Calculated properties

Calculations on rhombohedral ordered Ga$_{0.25}$Al$_{0.75}$N (R3m) ((0001) biaxial strain, ε = +1%) with PBEsol on HSE06 bands + spin-orbit coupling yield an orientation-averaged electron mobility at 300 K of 535.7 cm2/V·s, an average electron mobility μ$_e$ parallel to the strain plane at 300 K of 545.0 cm2/V·s, an electron mobility perpendicular to the strained plane at 300 K of 517.3 cm2/V·s, a Tr(μ$_h$)/3 at T = 300 K of 28.01 cm2/V·s, a mean in-plane hole mobility at 300 K (plane of strain) of 41.88 cm2/V·s and an out-of-plane hole mobility at 300 K (normal to the strain plane) of 0.279 cm2/V·s. Experiment gives Ga0.25Al0.75N (alloy, P63mc) an electron mobility of 24 cm²/(V s) (film, 7.3e+18 carriers per cm³, n-type, Si-doped).
With r²SCAN, we obtain for orthorhombic Pb$_3$CdSTe$_3$ (Amm2) (constrained to the Pb$_3$ZnSTe$_3$ lattice) an average nearest-neighbour interatomic distance of 2.822 Å and an average distance from the Cd site to its 4 nearest neighbors of 2.848 Å.
With LDA, we obtain for CsFeF6 (R-3m) a volume per atom of 15 A^3/atom.
With HSE06+D3(BJ), we obtain for trigonal ZrMoS$_3$Te (P3m1) a C13 of 15.32 GPa, a C33 of 90.15 GPa, a C44 of 18.83 GPa, a maximum local spin moment of 0.350 Bohr magnetons and a Poisson's ratio (Voigt–Reuss–Hill average) of 0.338.
With SevenNet-l3i5 (machine-learned potential), we obtain for rhombohedral Nb$_3$Mo$_3$Pt$_2$ intermetallic (R32) a C44 of 86.57 GPa, a Poisson's ratio (Voigt–Reuss–Hill average) of 0.366, a polycrystalline P-wave velocity of 5.198 km s⁻¹, an isotropic aggregate V$_S$ of 2.388 km s⁻¹ and a Debye temperature derived from elastic moduli of 313.0 K.
With GAM, we obtain for monoclinic ordered Hf$_{0.25}$Zr$_{0.25}$Ti$_{0.5}$Ge$_{0.5}$Si$_{1.5}$ (C2) a DOS near E$_F$ (about ±0.4 eV) of 0.329 states/eV per atom.
Calculations on YScZnAg (F-43m) with GGA-PBEsol (remark: without LO-TO splitting) yield a highest phonon wavenumber at q = 0 (without LO–TO splitting) of 179 cm^-1.
Calculations on rhombohedral Ga$_3$BP$_4$ (R3m) (uniaxial strain ε = +1% along [0001]) with evGW@r2SCAN yield a computed electronic band gap of 1.8 eV.
With HSE, we obtain for triclinic KB$_3$S$_5$ (P1) (uniaxial strain ε = +2.4% along [010]) (remark: without LO-TO splitting) a highest phonon wavenumber at q = 0 (without LO–TO splitting) of 983 cm^-1.
Calculations on tetragonal Ti$_2$ZnPb intermetallic (P4/mmm) (constrained to the Ti$_2$ZnGa lattice) with r²SCAN yield a DOS near E$_F$ (about ±0.2 eV) of 0.569 states/eV per atom and an average band velocity magnitude at E$_F$ of 4.485 10⁵ m/s.
Calculations on orthorhombic calcium copper oxide Ca$_2$CuO$_3$ (Immm) ((100) biaxial strain, ε = +2%) with HSE (remark: without LO-TO splitting) yield a highest phonon wavenumber at q = 0 (without LO–TO splitting) of 580 cm^-1. Measurements on unstrained Ca2CuO3 (Immm) find a highest zone-centre phonon of 670 cm⁻¹ (powder, FTIR transmission).
Calculations on Cu2InAlS4 (I-42m) (on the lattice of Cu2GaAlS4) with evGW@r2SCAN yield a computed smallest direct gap of 1.915 eV.
With r²SCAN, we obtain for tetragonal zinc indium tin nitride ZnIn$_2$SnN$_4$ (I$\bar{4}$) (constrained to the ZnGa$_2$SnN$_4$ lattice) (remark: without LO-TO splitting) a highest phonon wavenumber at q = 0 (without LO–TO splitting) of 760 cm^-1.
With LDA, we obtain for hexagonal SrCaNCl (P$\bar{6}$m2) (remark: doubtful: it includes the strain energy of another functional's geometry) a total-energy difference E − E_P63mc of 0.29 meV atom⁻¹.
Calculations on rhombohedral Sc$_2$Co$_3$Al intermetallic (R$\bar{3}$m) with HSE (remark: doubtful: it relaxed to a cell whose proportions differ from the given one's by over 8%) yield a computed electronic band gap of 0.0 eV.
With r2SCAN+rVV10, we obtain for trigonal Mg$_3$Hg$_3$Se$_4$Te$_2$ (P3m1) (remark: doubtful: the gap is so narrow that the bands may be crossed or inverted) a computed smallest direct gap of 0.022 eV.